Simulation summary

Formula  Space group  Case  Theory  Volume per atom [Å³ per atom]  experimental value
ScNbSn  P4/nmm  -  HSE06  21.5  -
WPt₅  P-62m  at 3 GPa  r²SCAN  15.1  -
BaLuPd₂P₂  C2/m  -  PBEsol  20.4  -
In₅AlP₄As₂  P3m1  +0.8% biaxial strain in the (0001) plane  r²SCAN  26.0  -
IrCuGa₄  P4/mmm  -  r2SCAN+rVV10  16.3  -
SnSi₄  R-3m  -  PBEsol  22.6  -
Fr₃LaF₆  I4/m  -  PBEsol  26.0  -
TaNiSi  F-43m  at 20 GPa  HSE06  13.6  -
PdIn₂  I4/mcm  -  HSE06  20.6  -
4H-ZnS  -  -0.8% uniaxial strain along [0001]  PET-OMAD-S (machine-learned potential)  19.1  unstrained ZnS (4-layer polytype, P63mc): volume 19.81 Å³/atom (diffraction)
GeSn  Pmma  -  PBEsol  28.6  -
Ca₄Ta₂O₉  P6₃/m  -  r2SCAN+rVV10  13.7  -